Calculated properties

Compound & Symmetry & System & Method & Result & measured \\
\hline
monoclinic copper tantalum nitride (CuTaN$_2$) & P2$_1$/m & - & DFT (r2SCAN) & net magnetization 0.0 μ_B/atom & - \\
orthorhombic Li$_2$CdBr$_4$ & Pmn2$_1$ & - & r2SCAN+rVV10 & enthalpy of formation -1.4 eV per atom & - \\
monoclinic ZrMoO$_2$Cl$_4$ & C2/m & - & r2SCAN+D4 & enthalpy of formation -2.1 eV per atom & - \\
cesium hexachlorocerate(IV) (Cs2CeCl6) & No. 164 & - & r2SCAN+rVV10 & calculated density 3.60 g/cc; energy relative to competing phases -90 meV per atom; crystal binding energy relative to isolated atoms 3.96 eV per atom & - \\
cubic NaBaSb$_6$ & Fm-3m & - & DFT (PBEsol) & net magnetization 0.0 μ_B/atom & - \\
demicheleite-(Br) (bismuth sulfobromide) & Pnma & - & hybrid DFT (HSE06) & calculated direct band gap 2.82 eV & BiSBr (Pnma): smallest direct gap = 2.03 eV (film, photothermal deflection spectroscopy) \\
hexagonal cesium lithium tungstate (CsLiWO$_4$) & P6$_3$ & spin-paired calculation & DFT (r2SCAN) & average volume per atom 19 Å3/atom & - \\
rhombohedral BiScBr$_6$ & R-3 & - & r2SCAN+rVV10 & electron density-of-states effective mass 1.70 mₑ; minimum directional electron effective mass 0.56 mₑ; m*$_e$ along the heaviest axis 0.89 mₑ; splitting between the lowest and next conduction bands at the conduction band minimum 0.37 eV; hole density-of-states effective mass 6.13 mₑ; effective hole mass m$_h$* along the direction of smallest mass 1.52 mₑ & - \\
monoclinic In$_3$ICl$_2$ & C2/m & - & a fit to the RPA's screening (on r2SCAN's bands) & range-separation parameter of the model dielectric function 1.15 Å⁻¹ & - \\
trigonal ScCuCdP$_2$ & P3m1 & - & DFT (r2SCAN) & enthalpy of formation -0.7 eV per atom & - \\
hexagonal SrAu$_2$Zn$_3$ & P6/mmm & - & DFT (PBEsol) & enthalpy of formation -0.4 eV per atom & - \\
orthorhombic lithium metaborate (LiBO$_2$) & Cmc2$_1$ & - & DFT (r2SCAN) & average volume per atom 10 Å3/atom & LiBO2 (P21/c): volume = 9.26 Å³/atom (diffraction) \\
orthorhombic silicon nitride (Si$_3$N$_4$) & Pnma & - & DFT (r2SCAN) & average volume per atom 10 Å3/atom & Si3N4 (P63/m): volume = 10.40 Å³/atom (295 K, diffraction) \\
AcN & P63mc & - & hybrid DFT (HSE06) & energy relative to competing phases -191 meV per atom & - \\
tetragonal AgScS$_2$ & P-42$_1$m & - & DFT (r2SCAN) & electronic contribution to the dielectric constant from r2SCAN 9.20 & - \\
rhombohedral silver hexafluorotantalate (AgTaF$_6$) & R-3 & - & DFT (r2SCAN) & calculated density 5.17 g/cc; energy relative to competing phases 6 meV per atom; crystal binding energy relative to isolated atoms 4.97 eV per atom & - \\